[DFT-r2SCAN] ordered Zr0.5Ti0.5S3, two-dimensional crystal (remark: doubtful): ionization potential = 6.05 eV
[DFT-r2SCAN] delafossite CuGaO2 [R-3m, no. 166], neutral missing Cu atom, 28-atom supercell: theoretical widest gap near the Fermi level = 1.740 eV, theoretical gap between filled and empty levels = 0.000 eV [measured: undoped CuGaO2 (R-3m): band gap 2.55 eV (powder, optical absorption)]
[MS2] Sn3Si5 [P-43m]: hole mass (harmonic mean over directions) = 0.182 m_e
[HSE06@PBE] m-LaNbO4(010) surface, slab thickness = 11.4 Å: ionization potential = 8.05 eV